Computed values

crystal  symmetry  system  theory  remark  result  lab value
L12 Pt₃Ag  Pm3̄m  -  HSE  -  volume 15.5 Å³/atom  volume = 14.83 Å³/atom (diffraction)
rhombohedral FeRh₂In  R3̄m  ε_biax = +2% in the (0001) plane, all other strains zero  GGA-PBEsol  not the ground state  net moment 0.00 μB/atom  -
monoclinic SiGeS₂Se₂  C2/m  -  r2SCAN+D3(BJ)  -  density of states within about 0.4 eV of the Fermi level 0.146 states/eV per atom; highest zone-centre vibration of the computed cell 530.7 cm⁻¹  -
monoclinic K₂NaH₂F  Cm  (001) plane strained biaxially by -2.4%  r²SCAN  -  lowest optical phonon at the zone centre (negative if imaginary) 69.17 cm⁻¹; mean electronic relative permittivity 2.434; long-wavelength refractive index (mean over directions) 1.560  -
hexagonal CaCo₃B₂  P6/mmm  -  SevenNet-l3i5 (machine-learned potential)  -  bulk modulus 186 GPa  -
rhombohedral Sn₅SeTe₄  R3̄m  -  HSE12s  doubtful: the gap is so narrow that the bands may be crossed or inverted  calculated smallest direct gap 0.063 eV  -
monoclinic Cd₂Hg₂SSe₂Te  C2  -  HSE  -  volume 29.7 Å³/atom  -
trigonal GaAl₂Sb₃  P3m1  under 8 GPa  HSE  -  calculated band gap 1.48 eV  -
tetragonal FrCs₄HBr₄  I4/m  uniaxial [100] strain of +3%  r2SCAN+rVV10  -  calculated band gap 3.27 eV  -
Ca2Pd4SiGeP2  Amm2  -  BEEF-vdW  -  volume 18.0 Å³/atom  -
monoclinic V₃GaO₈  Cm  uniaxial [010] strain of -1.2%  GGA-PBEsol  -  largest spin moment on one atom 0.710 μB; energy relative to the unstrained cell 1.229 meV/atom; uniaxial stress, positive in tension -2.898 GPa  -
hexagonal LaLuO₃  P6̄m2  -  r2SCAN+D3(BJ)  -  mean electron mass 0.53 m_e  -
orthorhombic FrAuSe  Cmcm  -  r2SCAN+D3(BJ)-ATM  -  energy of formation -0.82 eV/atom  -
cubic GaAl₃N₄  P4̄3m  ε_biax = +1.5% in the (001) plane, all other strains zero  r²SCAN  -  mean distance to the nearest neighbour 1.918 Å; shortest distance from Al to its first shell of neighbours 1.910 Å; longest distance from Al to its first shell of neighbours 1.910 Å  -
ilmenite-type LiTaO₃  -  -  r²SCAN  -  lowest optical phonon at the zone centre (negative if imaginary) 119.8 cm⁻¹  -
Mg2ZnC3N6  C2/m  at 8 GPa  HSEsol  -  volume 9.7 Å³/atom  -
orthorhombic Al₅As₃Se₃  Pmm2  -  GGA-PBEsol  -  calculated band gap 1.13 eV  -
Pb2CaS3  P-3m1  -  GGA-PBEsol  -  energy of formation -1.08 eV/atom  -
monoclinic Sc₆Sn₂SiTe₃  C2/m  under 2 GPa  GGA-PBEsol  -  volume 23.2 Å³/atom  -
cubic AgLa  Pm3̄m  at the lattice parameters of MgLa  HSE03  -  density of states within about 0.2 eV of the Fermi level 0.794 states/eV per atom; mean Fermi velocity 5.448 10⁵ m/s  -
tetragonal W₄Ag  I4/mmm  -  r2SCAN+SOC  -  density of states within about 0.2 eV of the Fermi level 0.747 states/eV per atom  -
1T-HfSe2  P-3m1  -0.8% uniaxial strain along [1-100]  HSE06+D3  -  lattice constant a 3.716 Å; lattice constant c 6.341 Å; density 7.332 g/cm³; mean distance to the nearest neighbour 2.653 Å; shortest distance from Se to its first shell of neighbours 2.653 Å; longest distance from Se to its first shell of neighbours 2.660 Å  unstrained HfSe2 (P-3m1): density = 7.46 g/cm³; unstrained HfSe2 (hexagonal, P-3m1): a = 3.75 Å
TaRuNiZn  F-43m  -  HISS  without LO-TO splitting  top optical phonon 217 cm-1  -
hexagonal Nb₂MoAlC₂  P6₃mc  -  GGA-PBEsol  -  lowest optical phonon at the zone centre (negative if imaginary) 63.41 cm⁻¹; resistivity from phonons at 300 K (in the basal plane) 43.26 μΩ cm; resistivity from phonons at 300 K (along c) 106.4 μΩ cm; electron-phonon coupling constant λ 0.506; electrons' mean free path at 300 K 3.616 nm  -
hexagonal TiSi  P6₃/mmc  -  TM  -  density of states within about 0.2 eV of the Fermi level 0.556 states/eV per atom; mean Fermi velocity 5.093 10⁵ m/s  -
orthorhombic Ga₅AlN₆  Cmmm  (001) plane strained biaxially by +1%  r²SCAN  without LO-TO splitting  top optical phonon 640 cm-1  -
monoclinic Al₂SSe₂  Cm  -  DFT-LDA  -  volume 22.5 Å³/atom  -
D03 Fe3Ga  Fm-3m  -  r2SCAN+SOC  -  density of states within about 0.2 eV of the Fermi level 0.905 states/eV per atom; largest spin moment on one atom 2.675 μB; largest orbital moment on one atom, in size 0.075 μB  ordered moment = 1.7 μB (for Fe)
AgGaGeSe4  I-4  -  PET-OMat-S (machine-learned potential)  -  bulk modulus 30 GPa  -
AsTe  I4/mmm  -  r2SCAN-L  -  energy of formation 0.13 eV/atom  -
orthorhombic SiH₃I  Pmn2₁  under 3 GPa  DFT-LDA  -  volume 14.0 Å³/atom  SiH3I (P21/c) at ambient pressure: volume = 19.59 Å³/atom (diffraction)
Rb2CdF2I2  I4/mmm  -  GGA-PBEsol  -  shear modulus (Hill average) 8.82 GPa; Young's modulus (Hill average) 22.59 GPa; elastic constant C11 40.84 GPa; elastic constant C12 25.82 GPa; elastic constant C13 4.74 GPa  -